{"formula": "Au3AgIn3Sb2", "sg": "I-4m2, #119", "case": "-2% equibiaxial strain in (110)", "xc": "MGGAC", "calculated band gap [eV]": 0.00}
{"formula": "iodine trichloride (ICl3)", "sg": "P-1, #2", "xc": "PET-MAD-S 1.6 (machine-learned potential)", "remark": "doubtful: it includes the strain energy of another functional's geometry", "formation energy [eV/atom]": -0.33, "experiment": "formation enthalpy -90 kJ/mol (298 K)"}
{"formula": "Ni2Cu", "sg": "P-3m1", "case": "+1.5% biaxial strain in the (0001) plane", "xc": "revTPSS", "density of states within about 0.2 eV of the Fermi level [states/eV per atom]": 1.267, "mean Fermi velocity [10⁵ m/s]": 2.616, "spin polarisation near the Fermi level [%]": -69.93, "largest spin moment on one atom [μB]": 0.503, "energy relative to the unstrained cell [meV/atom]": 5.470, "mean in-plane stress, positive in tension [GPa]": 6.184}
{"formula": "InAlAs2", "sg": "P3m1", "xc": "LAK", "volume [Å³/atom]": 26.6}
{"formula": "SnSi3O6", "sg": "R-3, #148", "xc": "DD-r2SCANH", "calculated band gap [eV]": 2.45}
{"formula": "UPdCu4", "sg": "F-43m, #216", "xc": "r2SCAN meta-GGA", "bulk modulus [GPa]": 164}
{"formula": "C6Cl2N2S4", "sg": "P21/c", "case": "at 4 GPa", "xc": "PBEsol+D3(BJ)", "calculated band gap [eV]": 0.47}
{"formula": "carbon ditelluride (CTe2)", "sg": "Pbcn, #60", "case": "at a pressure of 0.5 GPa", "xc": "HSE06+D3(BJ)", "volume [Å³/atom]": 29.3}
{"formula": "Na4Co3IrTe8", "sg": "R-3m, #166", "xc": "HSE06 hybrid DFT", "remark": "doubtful", "calculated band gap [eV]": 0.21}
{"formula": "NaIn2LaP2", "sg": "P-3m1, #164", "xc": "DFT-LDA", "calculated band gap [eV]": 0.00}
{"formula": "C7H9N", "sg": "C2/c, #15", "case": "at a pressure of 6 GPa", "xc": "B1WC", "calculated band gap [eV]": 4.20}
{"formula": "Ge4Sn2S3Te3", "sg": "P3m1, #156", "xc": "HSE06 hybrid DFT", "calculated band gap [eV]": 0.22}
{"formula": "ScLiO2", "sg": "P63/mmc, #194", "xc": "DFT-LDA", "remark": "without LO-TO splitting", "highest zone-center phonon frequency [cm-1]": 954}
{"formula": "CaFe2C2", "sg": "I4/mmm, #139", "xc": "r2SCAN meta-GGA", "density of states within about 0.2 eV of the Fermi level [states/eV per atom]": 0.504}
{"formula": "Ir4Sb4TeS3", "sg": "R3", "xc": "r2SCAN meta-GGA", "volume [Å³/atom]": 19.7}
{"formula": "Zr4CrCN4", "sg": "Imm2, #44", "xc": "r2SCAN meta-GGA", "density of states within about 0.2 eV of the Fermi level [states/eV per atom]": 0.281, "spin polarisation near the Fermi level [%]": -1.75, "largest spin moment on one atom [μB]": 2.782}
{"formula": "Li2CdTe2", "sg": "P21/m", "xc": "HSE06 hybrid DFT", "calculated smallest direct gap [eV]": 1.279}
{"formula": "SnW2S8", "sg": "P-3m1", "xc": "MS0", "calculated band gap [eV]": 0.00}
{"formula": "K2Ga2As3", "sg": "P21/c, #14", "case": "[100] axis strained uniaxially by +1.5%", "xc": "r2SCAN meta-GGA", "volume [Å³/atom]": 26.4, "experiment": "unstrained K2Ga2As3 (P21/c): volume 25.95 Å³/atom (diffraction)"}
{"formula": "Ru2Ir9Co", "sg": "P4/mmm, #123", "xc": "r2SCAN meta-GGA", "remark": "doubtful", "largest spin moment on one atom [μB]": 1.912}
{"formula": "Zn2CdTe3", "sg": "Cmc21, #36", "xc": "MS-B86bl", "remark": "doubtful: it includes the strain energy of another functional's geometry", "formation energy [eV/atom]": -0.43}
{"formula": "cesium lead iodide (CsPbI3)", "sg": "Cmcm, #63", "xc": "MS2", "onset of strong absorption (10 per μm) [eV]": 2.729, "reflectance at 589 nm [%]": 18.55, "refractive index at 589 nm": 2.513, "extinction coefficient at 589 nm": 0.000, "refractive index at 193 nm": 1.869, "extinction coefficient at 193 nm": 0.680, "experiment": "CsPbI3 (phase not stated): refractive index 2.46 (at 435 nm)"}
{"formula": "Ta3VMoC5", "sg": "Cm, #8", "xc": "HSE06 hybrid DFT", "formation energy [eV/atom]": -0.51}
{"formula": "CoPtCu2Al4", "sg": "P4mm, #99", "xc": "r2SCAN meta-GGA", "remark": "doubtful: it relaxed to a cell whose proportions differ from the given one's by over 8%", "density of states within about 0.2 eV of the Fermi level [states/eV per atom]": 0.245, "spin polarisation near the Fermi level [%]": 14.45, "shear modulus (Hill average) [GPa]": 60.45, "Young's modulus (Hill average) [GPa]": 160.9, "elastic constant C11 [GPa]": 184.9, "elastic constant C12 [GPa]": 149.4}